Computed values

Crystal & Symmetry & Case & Functional & Remark & Net magnetic moment [μB/atom] & experiment \\
\hline
orthorhombic PtNi5 & Cmmm & +1% [001] uniaxial strain & PBE & - & 0.6 & - \\
rhombohedral KTiPBr & R3m & - & r2SCAN & - & 0.2 & - \\
tetragonal Mn6PbGe & P4/mmm & - & PBE & not the ground state & 1.8 & - \\
cubic Cu6FeGeS8 & F-43m & -2.4% isotropic strain within the (001) plane & r2SCAN & - & 0.2 & - \\
Zr3VS8 & - & sheet & PBE & - & 0.1 & - \\
orthorhombic Rb2VPAs & Immm & P = 4.5 GPa & PBEsol & - & 0.4 & - \\
tetragonal Fe3SeTe2 & P4mm & - & LDA & - & 1.0 & - \\
orthorhombic HfMoTi2O8 & Cmm2 & - & MS2 & - & 0.2 & - \\
cubic Fe7Pd & Im-3m & - & LAK & - & 2.5 & - \\
tetragonal Eu2FeGa8 & P4/mmm & - & PBE+U & - & 1.2 & - \\
rhombohedral AgCrS2 & R3m & +0.75% [1-100] uniaxial strain & PBEsol & - & 0.8 & - \\
Fe2PtPd3Ni6 & Pmm2 & - & SCAN & - & 1.0 & - \\
rhombohedral Mn2TiSnO6 & R3 & at the lattice parameters of Mn2ZrSnO6 & r2SCAN & - & 0.0 & - \\
InVO3 & R3c & -3.6% uniaxial strain along [0001] & revPBE & - & 0.4 & - \\
cubic BaRuO3 & - & - & PBE & - & 0.3 & saturation moment per atom = 0.16 μB (3C cubic perovskite) \\
orthorhombic MnFePtNi5 & Immm & - & LDA & - & 1.2 & - \\
monoclinic NiFe & C2/m & uniaxial ε_[001] = +1.6%, ε_⊥ = 0 & WC & - & 1.6 & unstrained Fe0.5Ni0.5 (alloy, Fm-3m): saturation moment per atom = 1.56 μB (single crystal, 300 K, disordered, volume magnetization) \\
rhombohedral FeScO3 & R32 & at the lattice parameters of FeGaO3 & PBEsol+U & - & 0.0 & - \\
NaMnIrO4 & P4322 & - & r2SCAN & - & 0.4 & - \\
orthorhombic Li5VO4 & Pmn21 & - & r2SCAN & - & 0.0 & - \\
hexagonal Sr4Fe3Au6In13 & P-6m2 & - & PBE & - & 0.3 & - \\
MnS2 & Pa-3 & -2.25% uniaxial strain along [111], other dimensions held & PBEsol & - & 0.3 & - \\
hexagonal VZrS2Te2 & P-6m2 & - & optB88-vdW & - & 0.1 & - \\
Mg2CuO3 & Immm & +1.6% uniaxial strain along [010], other dimensions held & PBE & - & 0.2 & - \\
monoclinic Li2MnO3 & - & - & LAK & not the ground state & 0.5 & - \\
monoclinic MnFe2Ni3 & P2/m & -1.5% isotropic strain within the (001) plane & AM05 & - & 1.3 & - \\
tetragonal Sr2TiRuO6 & I4/m & -1.2% isotropic strain within the (001) plane & rev-vdW-DF2 & - & 0.2 & - \\
Sc2MnS4 & Fd-3m & +1.6% uniaxial strain along [001] & r2SCAN & - & 0.7 & - \\
hexagonal Co4In3Al7 & P63/mmc & - & PBE & - & 0.0 & - \\
monoclinic AgNiMo2O8 & C2/c & - & PBE+U & - & 0.0 & - \\
tetragonal Li2MnF6 & P-421m & - & PBE+U & - & 0.3 & - \\
rhombohedral CrZnTe2 & R-3m & - & WC & not the ground state & 0.8 & - \\